[r2SCAN+rVV10] Sr3La3Bi2Se4 (P-3m1), (01-13) face: E_vac − EF = 2.51 eV
[r²SCAN] Re3Ru2OsB9 (P3m1): ΔHf = -0.40 eV atom⁻¹
[r²SCAN] boron nitride (BN) (Pm-3n): cell volume per atom = 15.1 Å³/atom; vs experiment: BN (F-43m): volume = 5.91 Å³/atom (diffraction)
[Boltzmann transport with scattering in proportion to the density of states (r2SCAN's bands fitted to HSE06's, with spin-orbit coupling)] InSiTe3 (R-3), temperature: 600, bands: hse06, doping: 19: n-type Seebeck coefficient S (10¹⁹ cm⁻³, 600 K, DOS-proportional scattering) = -375 μV/K, Seebeck coefficient α at nh = 10¹⁹ cm⁻³ and T = 600 K with relaxation time τ ∝ 1/DOS = 297 μV/K
[HSE06] aluminium orthoborate (AlBO3) (C2/m): calculated minimum direct band gap = 8.46 eV
[r²SCAN] Mg3Al3N5 (R3m): elastic shear modulus = 98 GPa, elastic modulus = 244 GPa
[r²SCAN] ScTiN2 (R-3m): compression modulus = 254 GPa
[r²SCAN] Ba3Bi4O12 (Pmm2): ΔHf = -1.73 eV atom⁻¹
[PBEsol with the coupling to phonons] Zr2Nb2In (P4/nmm): Sommerfeld coefficient = 22.74 mJ/(mol K²)
[r2SCAN+rVV10] NaSr2SbO (P4/mmm): ΔHf = -1.83 eV atom⁻¹
[Boltzmann equation in r2SCAN+rVV10] TlCu2TaTe4 (C2), temperature: 300: directionally averaged lattice thermal conductivity κL at 300 K from the r2SCAN phonon BTE = 0.28 W/(m K), κ_lat along the lowest-conductivity axis (T = 300 K, BTE, r²SCAN) = 0.16 W/(m K), anisotropy factor κ_lat(max)/κ_lat(min) at T = 300 K from the BTE with the r2SCAN meta-GGA = 2.44, r2SCAN Boltzmann-equation mean phonon linewidth relative to frequency at 300 K = 4.67 %, fractional contribution of intermode tunnelling to κph at T = 300 K from the phonon Boltzmann equation in r2SCAN = 29.70 %
[r2SCAN, for the best-conducting or the mean polarisation] Tb5P2S3 (Immm): energy of the first plasmon for the polarisation of highest conductivity or averaged over polarisations = 1.98 eV
[r²SCAN] SrAc2H4S2 (I4/mmm): magnetic moment = 0.00 Bohr magnetons per atom
[r²SCAN] PtBe4Al (P-6m2), (21-30) face: surface energy = 1.72 J m⁻²
[r²SCAN] SrBiScHfO6 (Pc): ε_elec from r2SCAN = 4.82
[r²SCAN] rock-salt cadmium monosulfide (Fm-3m): D_calc = 5.92 g/cm3, decomposition energy (negative if stable) = 80 meV per atom, cohesive energy of the solid = 2.74 eV atom⁻¹; vs experiment: CdS (P63mc): cohesive energy = 538 kJ/mol (heats of formation); CdS (greenockite, hexagonal, P63mc): density = 4.82 g/cm³
[r2SCAN+rVV10] Cs3AsTe3 (P213), (111) face: surface energy = 0.22 J m⁻²
[an index that was given by hand] Sb2O3 (Pccn), gap: HSE06, wavelength: 193, period: 100, width: 30, height: 150 (remark: with an index that was given by hand): wire-grid polarisation extinction ratio for 193 nm light = 49.7 dB, wire-grid transmission for the passed polarisation at 193 nm = 28 %, n_film(193 nm) = 2.21, extinction coefficient κ of the film at a wavelength of 193 nm = 1.13
[r2SCAN with independent particles and HSE06's gap] α-Hg2MoO4 (C2/c): Abbe no. = 9.7, spread of the absorption onset energy E_onset between polarisations = 0.22 eV, electronic contribution to the relative permittivity at the independent-particle level = 5.72, maximum theoretical power conversion efficiency (PCE) of a solar absorber layer 500 nm thick = 3.5 %, α at λ = 589 nm = 0.00 per μm
[r²SCAN] Sc4GeS3 (R-3m): ΔHf = -1.82 eV atom⁻¹
[r2SCAN, for one domain at 0 K] Na6Be3(BO3)4 (R3c): absolute value of the piezoelectric charge constant d33 along the c axis = 1.9 pC/N
[r2SCAN with independent particles and HSE06's gap] Hg2Mo2O7 (P-1): Abbe no. = 12.3, spread of the absorption onset energy E_onset between polarisations = 0.31 eV, electronic contribution to the relative permittivity at the independent-particle level = 5.72, maximum theoretical power conversion efficiency (PCE) of a solar absorber layer 500 nm thick = 2.4 %, α at λ = 589 nm = 0.00 per μm
[r²SCAN] Cu3Ag6Zn2Si2 (I-43m): D_calc = 8.73 g/cm3, decomposition energy (negative if stable) = 164 meV per atom, cohesive energy of the solid = 3.05 eV atom⁻¹, DOS(EF) = 0.31 per eV per atom
[HSE06] MgZn2N2 (Pmma): calculated minimum direct band gap = 0.91 eV, D_calc = 5.13 g/cm3